Simulation summary

At the GGA-PBEsol level, Y2VCu3 (space group R-3m) shows a density of states within about 0.2 eV of the Fermi level of 1.009 states/eV per atom, a spin polarisation near the Fermi level of 1.72 %, a shear modulus (Hill average) of 29.22 GPa, a Young's modulus (Hill average) of 78.92 GPa, an elastic constant C11 of 116.4 GPa and an elastic constant C12 of 68.02 GPa.
According to HSE, orthorhombic AgNiCaSi₂ (space group F222) has a volume of 17.1 Å³ per atom.
At the r²SCAN level, tetragonal Co₄Ni (space group I4/m) shows a net moment of 1.61 μB per atom.
At the r2SCAN+rVV10 level, hexagonal Ir₂NiCo₉ (space group P-62m) shows a density of states within about 0.4 eV of the Fermi level of 0.799 states/eV per atom, a spin polarisation near the Fermi level of -53.10 %, a largest spin moment on one atom of 1.956 μB and an energy of mixing from Co3Ni and Co3Ir in the P-6m2 structure of -27.10 meV/atom.
At the PET-OMat-S (machine-learned potential) level, monoclinic SnHfO₄ (space group P2/c) shows a volume of 14.2 Å³ per atom.
According to GGA-PBEsol, cubic InFe₂Mn (space group Fm-3m) (remark: not the ground state) has a net moment of 1.59 μB per atom.
According to r2SCAN+D3(BJ)-ATM+SOC, orthorhombic Sn₂V₂ZrHf (space group Cmcm) has a volume of 19.1 Å³ per atom.
According to LDA, rhombohedral VKCl₆ (space group R-3) (remark: doubtful) has a hole mass (harmonic mean over directions) of 0.756 m_e.
According to HSE12s+SOC, orthorhombic Ru₂W₂CN (space group Imm2) has a density of states within about 0.2 eV of the Fermi level of 0.526 states/eV per atom.
At the HSE level, PtCu5 (space group P2/m) shows a density of states within about 0.4 eV of the Fermi level of 0.222 states/eV per atom.
At the r2SCAN+D3(BJ) level, trigonal GaCsAsH (space group P3m1) shows a volume of 24.3 Å³ per atom.
At the GGA-PBEsol level, tetragonal BeO (space group P4₂/mnm) (+0.5% uniaxial strain along [001]) shows an energy relative to the unstrained cell of 0.167 meV/atom and a uniaxial stress, positive in tension of 2.002 GPa.
According to r²SCAN, tetragonal CuLi₄ (space group I4/mmm) has a density of states within about 0.2 eV of the Fermi level of 0.384 states/eV per atom.
According to SevenNet-l3i5 (machine-learned potential), Y2Sc4In2PN (space group I4/mmm) has a highest zone-centre vibration of the computed cell of 476.6 cm⁻¹.
At the HSE level, orthorhombic TaCs₃Se₂Po₂ (space group Fmm2) shows a calculated smallest direct gap of 2.347 eV.
According to HSE, tetragonal Mo₈Ta (space group I4/mmm) (+0.75% shear strain between [001] and [100]) has a density of states within about 0.2 eV of the Fermi level of 0.393 states/eV per atom, an energy relative to the unstrained cell of 0.250 meV/atom and a shear stress of 0.733 GPa.
According to r2SCAN+rVV10, monoclinic Ca₂ICl₃ (space group Cm) has a volume of 31.5 Å³ per atom.
At the GGA-PBEsol level, AgAlSnSe4 (space group I-4) shows a calculated band gap of 0.98 eV. When AgAlSnSe4 (tetragonal) is measured, the band gap is 1.85 eV.
At the r²SCAN level, Al2BiSbTe4 (space group P2/m) shows a volume of 28.2 Å³ per atom.
According to LDA, rhombohedral Zr₃BN (space group R-3) (on the lattice of Zr3CN) has a density of states within about 0.2 eV of the Fermi level of 0.665 states/eV per atom.
At the HSE level, orthorhombic Hg₂MgSSe₂ (space group Cmc2₁) shows a calculated band gap of 1.29 eV.
At the LDA level, hexagonal MoN (space group P6₃/mmc) (+1.5% uniaxial strain along [0001]) shows a volume of 9.8 Å³ per atom. In experiments on unstrained MoN (P63mc), the volume is 10.01 Å³/atom (diffraction).
According to HSE12s, TaNbPd3 (space group Cmcm) (on the lattice of TaNbAu3) has a calculated band gap of 0.00 eV.
At the HSE level, rhombohedral GaSi₂Ge (space group R3m) (remark: doubtful: it includes the strain energy of another functional's geometry) shows an energy of formation of 0.44 eV per atom.